{"formula": "Ba2RuN4", "sg": "Pnma", "xc": "r²SCAN+rVV10", "heat of formation [eV per atom]": -0.58}
{"formula": "Zr24Au10C12AsP", "sg": "P2_1/m", "xc": "r2SCAN", "V/N [A^3/atom]": 16.9}
{"formula": "Ni4V9O27", "sg": "P-1", "xc": "r²SCAN+U", "crystallographic density Dx [g cm⁻³]": 4.31, "E_compound − E_competing phases [meV per atom]": 32}
{"formula": "CsGaSe2-mC16", "sg": "C2/c", "xc": "r²SCAN+rVV10", "calculated Eg^dir [eV]": 3.11}
{"formula": "InAs2O6", "sg": "P2_1/c", "case": "neutral missing oxygen atom (V_O)", "xc": "HSE06", "ΔM_tot per vacancy [μB]": 0.00}
{"formula": "HgZnGeS4", "sg": "I-4", "xc": "HSE06+D3", "heat of formation [eV per atom]": -0.52}
{"formula": "CuPdSi2O6", "sg": "Pmma", "xc": "r²SCAN+U+rVV10", "calculated Eg^dir [eV]": 1.61}
{"formula": "ordered Mg0.8Cd0.2O", "sg": "C2/m", "xc": "r2SCAN", "crystallographic density Dx [g cm⁻³]": 4.75, "E_compound − E_competing phases [meV per atom]": 58, "cohesive energy [eV per atom]": 4.78}
{"formula": "WRe2Rh3", "sg": "Pmma", "xc": "r2SCAN", "V/N [A^3/atom]": 14.2}
{"formula": "BaSrSiO4 (010)", "sg": "P2_12_12_1", "xc": "r2SCAN", "surface energy σ [J m-2]": 0.95}
{"formula": "CdGa2SiAs4", "sg": "I-42m", "xc": "r²SCAN+rVV10", "crystallographic density Dx [g cm⁻³]": 5.21, "E_compound − E_competing phases [meV per atom]": 11, "cohesive energy [eV per atom]": 3.36}
{"formula": "Sr3Al2O6", "sg": "I4/mmm", "xc": "DD-r²SCANH with spin-orbit coupling", "offset of the lowest direct gap above the band gap computed with DD-r²SCANH [eV]": 0.17}
{"formula": "Sc2SeS2 (010)", "sg": "Immm", "xc": "r2SCAN", "surface energy σ [J m-2]": 0.45}
{"formula": "Cs6Ga13Al4Si4As13", "sg": "F-43m", "xc": "r²SCAN+rVV10", "net magnetization [μB per atom]": 0.00}
{"formula": "Ra3Hf8N12", "sg": "P321", "xc": "r2SCAN", "heat of formation [eV per atom]": -1.63}
{"formula": "K2CdO2", "sg": "Pbcn", "lab value": "volume 19.20 Å³/atom (diffraction)", "xc": "r²SCAN+rVV10", "V/N [A^3/atom]": 18.7}
{"formula": "Y3SiTe2", "sg": "C2/m", "xc": "r²SCAN+rVV10", "calculated Eg [eV]": 0.00}
{"formula": "silicon", "lab value": "band gap 1.11 eV (cubic)", "xc": "GW (G0W0@r²SCAN)", "calculated Eg [eV]": 1.33}
{"formula": "Zr7N8", "sg": "P-3m1", "xc": "r2SCAN", "heat of formation [eV per atom]": -1.82}
{"formula": "CaHf6C5Bi2", "sg": "R-3m", "case": "(0001) surface", "xc": "r2SCAN", "surface energy σ [J m-2]": 0.14}
{"formula": "Zr3B2N2", "sg": "P6_3/mmc", "xc": "r2SCAN", "net magnetization [μB per atom]": 0.00}
{"formula": "Mn2C", "sg": "Pnnm", "xc": "r2SCAN", "shear modulus [GPa]": 80, "modulus of elasticity in tension [GPa]": 202}
{"formula": "MgGa2GeP4", "sg": "I-42m", "xc": "evGW0", "calculated Eg [eV]": 2.45}
{"formula": "ScTaN", "sg": "P4/nmm", "xc": "r2SCAN", "shear modulus [GPa]": 97, "modulus of elasticity in tension [GPa]": 248}